[r2SCAN+U] Y2V2O7 [P-1], at 600 K: lattice contribution to the thermal conductivity parallel to a = 3.4 W/(m·K), κL,b = 3.2 W/(m·K), phonon thermal conductivity parallel to c = 3.4 W/(m·K)
[r²SCAN] Al4BaSb2O12 [I4/m, #87], evaluated at temperature T = 300 K: κ_lat = 8.3 W/(m·K), lattice thermal conductivity without isotope scattering = 8.4 W/(m·K), lattice thermal conductivity including grain-boundary scattering (100 nm grains) = 5.1 W/(m·K), lattice thermal diffusivity = 3.3 mm²/s, heat capacity at constant volume (Cv) = 2.53 MJ/(m³ K), heat-capacity-weighted anharmonic linewidth (% of frequency) = 0.91
[r²SCAN] huntite-type terbium aluminium borate, evaluated at temperature T = 300 K: κ_lat = 10 W/(m·K), lattice thermal conductivity without isotope scattering = 10 W/(m·K), lattice thermal conductivity including grain-boundary scattering (100 nm grains) = 7.7 W/(m·K), lattice thermal diffusivity = 3.8 mm²/s, heat capacity at constant volume (Cv) = 2.69 MJ/(m³ K), heat-capacity-weighted anharmonic linewidth (% of frequency) = 1.0
[r2SCAN+rVV10] beta-gallium monoselenide, evaluated at temperature T = 600 K: lattice contribution to the thermal conductivity parallel to a = 12 W/(m·K), κL,b = 12 W/(m·K), phonon thermal conductivity parallel to c = 0.88 W/(m·K)
[r²SCAN] double perovskite OsLa2NaO6, evaluated at temperature T = 300 K: lattice contribution to the thermal conductivity parallel to a = 3.4 W/(m·K), κL,b = 2.9 W/(m·K), phonon thermal conductivity parallel to c = 3.2 W/(m·K)
[r2SCAN+rVV10] SnSrS2 [P2_1/c, #14], evaluated at temperature T = 300 K: κ_lat = 2.4 W/(m·K), lattice thermal conductivity without isotope scattering = 2.4 W/(m·K), lattice thermal conductivity including grain-boundary scattering (100 nm grains) = 1.8 W/(m·K), lattice thermal diffusivity = 1.6 mm²/s, heat capacity at constant volume (Cv) = 1.50 MJ/(m³ K), heat-capacity-weighted anharmonic linewidth (% of frequency) = 1.9
[r²SCAN] KAlAs2O7 [P-1], at 300 K: lattice contribution to the thermal conductivity parallel to a = 2.1 W/(m·K), κL,b = 2.2 W/(m·K), phonon thermal conductivity parallel to c = 2.0 W/(m·K)
[r²SCAN] SrMgSn(PO4)2 [P-1], at 300 K: lattice contribution to the thermal conductivity parallel to a = 1.2 W/(m·K), κL,b = 1.4 W/(m·K), phonon thermal conductivity parallel to c = 1.2 W/(m·K)
[r2SCAN+U] Ni4MgO8 [R-3m, #166], evaluated at temperature T = 300 K: lattice contribution to the thermal conductivity parallel to a = 39 W/(m·K), κL,b = 39 W/(m·K), phonon thermal conductivity parallel to c = 16 W/(m·K)
[r²SCAN] InLa3S6 [P2_12_12, #18], evaluated at temperature T = 300 K: κ_lat = 1.6 W/(m·K), lattice thermal conductivity without isotope scattering = 1.6 W/(m·K), lattice thermal conductivity including grain-boundary scattering (100 nm grains) = 1.3 W/(m·K), lattice thermal diffusivity = 0.98 mm²/s, heat capacity at constant volume (Cv) = 1.59 MJ/(m³ K), heat-capacity-weighted anharmonic linewidth (% of frequency) = 2.4
[r2SCAN+U] Co4SrO8 [C2/m, #12], evaluated at temperature T = 600 K: lattice contribution to the thermal conductivity parallel to a = 15 W/(m·K), κL,b = 17 W/(m·K), phonon thermal conductivity parallel to c = 5.4 W/(m·K)
[r²SCAN] Ag2AlBO4 [I-4], at 600 K: lattice contribution to the thermal conductivity parallel to a = 1.7 W/(m·K), κL,b = 1.7 W/(m·K), phonon thermal conductivity parallel to c = 1.6 W/(m·K)
[r2SCAN+rVV10] AuSr2P [P2_1/m, #11], evaluated at temperature T = 600 K: lattice contribution to the thermal conductivity parallel to a = 1.0 W/(m·K), κL,b = 1.0 W/(m·K), phonon thermal conductivity parallel to c = 1.0 W/(m·K)
[r²SCAN] Bi2SrLi4 [R-3m, #166], evaluated at temperature T = 300 K: lattice contribution to the thermal conductivity parallel to a = 2.7 W/(m·K), κL,b = 2.7 W/(m·K), phonon thermal conductivity parallel to c = 1.6 W/(m·K)
[r²SCAN] RuInSr2O6 [P2_1/c, #14], evaluated at temperature T = 600 K: lattice contribution to the thermal conductivity parallel to a = 2.0 W/(m·K), κL,b = 2.0 W/(m·K), phonon thermal conductivity parallel to c = 2.1 W/(m·K)
[r2SCAN+rVV10] CdIn4Sb4Se [R3m], at 600 K: κ_lat = 2.8 W/(m·K), lattice thermal conductivity without isotope scattering = 2.8 W/(m·K), lattice thermal conductivity including grain-boundary scattering (100 nm grains) = 1.6 W/(m·K), lattice thermal diffusivity = 2.2 mm²/s, heat capacity at constant volume (Cv) = 1.23 MJ/(m³ K), heat-capacity-weighted anharmonic linewidth (% of frequency) = 4.2
[r²SCAN] TiHf2Ba3O9 [P-3m1, #164], evaluated at temperature T = 300 K: lattice contribution to the thermal conductivity parallel to a = 5.9 W/(m·K), κL,b = 5.9 W/(m·K), phonon thermal conductivity parallel to c = 6.2 W/(m·K)
[r²SCAN] CuLiO [I4/mmm, #139], evaluated at temperature T = 300 K: κ_lat = 7.7 W/(m·K), lattice thermal conductivity without isotope scattering = 7.9 W/(m·K), lattice thermal conductivity including grain-boundary scattering (100 nm grains) = 4.8 W/(m·K), lattice thermal diffusivity = 2.7 mm²/s, heat capacity at constant volume (Cv) = 2.86 MJ/(m³ K), heat-capacity-weighted anharmonic linewidth (% of frequency) = 2.2
[r²SCAN] OsSc4Cl4 [C2/c, #15], evaluated at temperature T = 300 K: lattice contribution to the thermal conductivity parallel to a = 1.8 W/(m·K), κL,b = 1.8 W/(m·K), phonon thermal conductivity parallel to c = 4.7 W/(m·K)
[r²SCAN] La3ONS2 [C2/m, #12], evaluated at temperature T = 300 K: lattice contribution to the thermal conductivity parallel to a = 4.6 W/(m·K), κL,b = 7.1 W/(m·K), phonon thermal conductivity parallel to c = 3.0 W/(m·K)
[r²SCAN] Y2CSe [R-3m, #166], evaluated at temperature T = 300 K: κ_lat = 9.6 W/(m·K), lattice thermal conductivity without isotope scattering = 10 W/(m·K), lattice thermal conductivity including grain-boundary scattering (100 nm grains) = 6.9 W/(m·K), lattice thermal diffusivity = 5.2 mm²/s, heat capacity at constant volume (Cv) = 1.84 MJ/(m³ K), heat-capacity-weighted anharmonic linewidth (% of frequency) = 1.6
[r²SCAN] GdOCl [P4/nmm], at 600 K: κ_lat = 2.7 W/(m·K), lattice thermal conductivity without isotope scattering = 2.7 W/(m·K), lattice thermal conductivity including grain-boundary scattering (100 nm grains) = 2.4 W/(m·K), lattice thermal diffusivity = 1.2 mm²/s, heat capacity at constant volume (Cv) = 2.29 MJ/(m³ K), heat-capacity-weighted anharmonic linewidth (% of frequency) = 5.2
[r2SCAN+rVV10] ordered Ba0.25Sr0.25Ca0.5Se [P2/m, #10], evaluated at temperature T = 600 K: κ_lat = 2.6 W/(m·K), lattice thermal conductivity without isotope scattering = 2.7 W/(m·K), lattice thermal conductivity including grain-boundary scattering (100 nm grains) = 1.9 W/(m·K), lattice thermal diffusivity = 1.9 mm²/s, heat capacity at constant volume (Cv) = 1.40 MJ/(m³ K), heat-capacity-weighted anharmonic linewidth (% of frequency) = 2.7
[r²SCAN] Ca2Nb2O7 [C2/m], at 300 K: lattice contribution to the thermal conductivity parallel to a = 5.7 W/(m·K), κL,b = 4.2 W/(m·K), phonon thermal conductivity parallel to c = 4.9 W/(m·K)
[r2SCAN+rVV10] MgAg2GeSe4 [I-4, #82], evaluated at temperature T = 300 K: κ_lat = 0.42 W/(m·K), lattice thermal conductivity without isotope scattering = 0.42 W/(m·K), lattice thermal conductivity including grain-boundary scattering (100 nm grains) = 0.39 W/(m·K), lattice thermal diffusivity = 0.27 mm²/s, heat capacity at constant volume (Cv) = 1.54 MJ/(m³ K), heat-capacity-weighted anharmonic linewidth (% of frequency) = 7.7
[r2SCAN+U] Cr2Ga3Y3O12 [Ia-3d, #230], evaluated at temperature T = 600 K: κ_lat = 4.6 W/(m·K), lattice thermal conductivity without isotope scattering = 4.9 W/(m·K), lattice thermal conductivity including grain-boundary scattering (100 nm grains) = 3.3 W/(m·K), lattice thermal diffusivity = 1.4 mm²/s, heat capacity at constant volume (Cv) = 3.30 MJ/(m³ K), heat-capacity-weighted anharmonic linewidth (% of frequency) = 2.8
[r²SCAN] GdScO3 (gadolinium scandium oxide) [R-3, #148], evaluated at temperature T = 300 K: κ_lat = 6.8 W/(m·K), lattice thermal conductivity without isotope scattering = 6.9 W/(m·K), lattice thermal conductivity including grain-boundary scattering (100 nm grains) = 3.8 W/(m·K), lattice thermal diffusivity = 2.7 mm²/s, heat capacity at constant volume (Cv) = 2.50 MJ/(m³ K), heat-capacity-weighted anharmonic linewidth (% of frequency) = 2.0 [observed: GdScO3 (Pnma): thermal conductivity = 3.5 W/(m K) (350 K, 3-omega)]
[r2SCAN+rVV10] Ba2GaSbO [P21/m], at 300 K: lattice contribution to the thermal conductivity parallel to a = 2.1 W/(m·K), κL,b = 3.2 W/(m·K), phonon thermal conductivity parallel to c = 1.9 W/(m·K)
[r²SCAN] Ca2SrO3 [P-3m1, #164], evaluated at temperature T = 300 K: κ_lat = 9.1 W/(m·K), lattice thermal conductivity without isotope scattering = 9.2 W/(m·K), lattice thermal conductivity including grain-boundary scattering (100 nm grains) = 6.0 W/(m·K), lattice thermal diffusivity = 3.8 mm²/s, heat capacity at constant volume (Cv) = 2.40 MJ/(m³ K), heat-capacity-weighted anharmonic linewidth (% of frequency) = 2.1
[r²SCAN] MnSr6N5 [P6_3/mcm, #193], evaluated at temperature T = 600 K: lattice contribution to the thermal conductivity parallel to a = 1.4 W/(m·K), κL,b = 1.4 W/(m·K), phonon thermal conductivity parallel to c = 1.6 W/(m·K)
[r²SCAN] ZnBaOSe [Cmcm, #63], evaluated at temperature T = 300 K: κ_lat = 2.2 W/(m·K), lattice thermal conductivity without isotope scattering = 2.2 W/(m·K), lattice thermal conductivity including grain-boundary scattering (100 nm grains) = 1.8 W/(m·K), lattice thermal diffusivity = 1.2 mm²/s, heat capacity at constant volume (Cv) = 1.83 MJ/(m³ K), heat-capacity-weighted anharmonic linewidth (% of frequency) = 4.6
[r²SCAN] huntite-type erbium aluminium borate, evaluated at temperature T = 600 K: lattice contribution to the thermal conductivity parallel to a = 5.2 W/(m·K), κL,b = 5.2 W/(m·K), phonon thermal conductivity parallel to c = 5.1 W/(m·K)